Compound & Symmetry & System & observed & Theory & Remark & Result \\
\hline
CaF$_2$ (calcium fluoride) & Fm$\bar{3}$m & +2% uniaxial strain along [110] & unstrained CaF2 (Fm-3m): volume = 13.58 Å³/atom (diffraction) & r2SCAN meta-GGA & - & V/N 13.5 Å³ per atom \\
V$_4$GaGe & P4/mmm & +1% biaxial strain in the (001) plane & - & WC & - & calculated E$_{gap}$ 0.00 eV \\
tetragonal AuMnNNi$_2$ & P4/mmm, No. 123 & - & - & r2SCAN+rVV10 & - & density of electronic states g(E) within roughly 0.4 eV on either side of the Fermi level 0.532 states/eV per atom; spin polarization near E$_F$ -24.31 %; largest atomic spin magnetic moment 3.446 μ_B \\
Al$_2$SbAs & P4/mmm & +1.2% uniaxial strain along [110] & - & DFT (PBEsol) & without LO-TO splitting & maximum zone-center phonon frequency (no LO-TO splitting) 280 1/cm \\
BaCuGa & P4/nmm & - & - & optB88-vdW & - & density of electronic states g(E) within roughly 0.2 eV on either side of the Fermi level 0.740 states/eV per atom \\
YPdP & P6$_3$/mmc & +3% biaxial strain in the (0001) plane, other dimensions held & - & r2SCAN meta-GGA & - & average nearest-neighbour interatomic distance 2.680 Å; min. Pd–1NN distance 2.466 Å; d$_{max}$ from Pd to its first coordination shell 2.466 Å \\
TlPS$_2$Se$_2$ & P1 & - & - & DFT (PBEsol) & doubtful & orientationally averaged electronic relative permittivity ε$_r$,∞ 9.254; zero-frequency electronic refractive index (directional average) 3.042 \\
SnGe & F-43m & +1.5% biaxial strain in the (001) plane & - & DFT (PBEsol) & - & V/N 29.1 Å³ per atom \\
MgZnY & P-62m & - & - & WC & - & density of electronic states g(E) within roughly 0.2 eV on either side of the Fermi level 0.995 states/eV per atom \\
NaLiNi$_2$O$_4$ & P$\bar{1}$ & - & - & PET-OMat-S (machine-learned potential) & - & V/N 9.5 Å³ per atom \\
Zr$_2$Ta$_2$SiGe & Imma & -1% biaxial strain in the (001) plane & - & r2SCAN meta-GGA & - & calculated E$_{gap}$ 0.00 eV \\
YHfCu$_4$Al$_2$ & P$\bar{6}$m2 & - & - & r2SCAN+SOC & - & calculated E$_{gap}$ 0.00 eV \\
D03 triiron aluminide & - & -1% biaxial strain in the (001) plane & unstrained Fe3Al (Fm-3m): saturation moment per atom = 1.3 μB & SCAN & - & net spin moment 1.86 μB per atom \\
CuAl2-type AgIn$_2$ & - & -3% biaxial strain in the (110) plane & - & PET-OMAD-S (machine-learned potential) & - & lowest Γ-point phonon frequency excluding acoustic modes (imaginary reported as negative) 40.87 1/cm \\
Zn2Pb2BiAsSb2 & P1 & - & - & DFT (PBEsol) & - & calculated E$_{gap}$ 0.00 eV \\
delta′-niobium nitride & P6$_3$/mmc & +1.5% uniaxial strain along [1-100] & unstrained NbN (phase not stated): band gap = 0 eV (a metal, no gap) & DFT-LDA & - & calculated E$_{gap}$ 0.00 eV \\
NaBa$_2$AgBr$_6$ & R3 & - & - & DD-RSH-CAM & - & calculated E$_{gap}$ 6.11 eV \\
BeHg3S4 & I-42m & -0.5% biaxial strain in the (001) plane & - & GW (G₀W₀@r2SCAN) & - & calculated E$_{gap}$ 1.31 eV \\
Hg$_3$NBr$_3$ & Pm & on the lattice of Hg3NI3 & - & HSE06 hybrid DFT & doubtful: two programs disagree under PBEsol & average first-shell bond length around the Br site 2.970 Å \\
Ta2V2WMn & P4mm & - & - & DFT (PBEsol) & - & density of electronic states g(E) within roughly 0.2 eV on either side of the Fermi level 0.780 states/eV per atom; shear modulus (VRH average) 76.28 GPa; VRH-averaged elastic modulus E 206.6 GPa; elastic modulus C$_{11}$ 378.4 GPa; elastic modulus C$_{12}$ 173.4 GPa; elastic modulus C$_{13}$ 161.7 GPa \\
InGaSTe$_2$ & Cc & - & - & r2SCAN meta-GGA & without LO-TO splitting & maximum zone-center phonon frequency (no LO-TO splitting) 369 1/cm \\
KHS & P21/m & -2.4% biaxial strain in the (001) plane & - & BEEF-vdW & - & calculated E$_{gap}$ 3.48 eV \\
Ti$_2$PtAl$_3$ & R$\bar{3}$m & - & - & SevenNet-0 (machine-learned potential) & - & shear modulus (VRH average) 57.10 GPa; VRH-averaged elastic modulus E 151.2 GPa; elastic modulus C$_{11}$ 216.8 GPa; elastic modulus C$_{12}$ 106.1 GPa; elastic modulus C$_{13}$ 99.14 GPa; elastic modulus C$_{33}$ 245.4 GPa \\
HgCd$_2$ZnTe$_4$ & I$\bar{4}$ & - & - & PET-MAD-S 1.6 (machine-learned potential) & - & V/N 33.4 Å³ per atom \\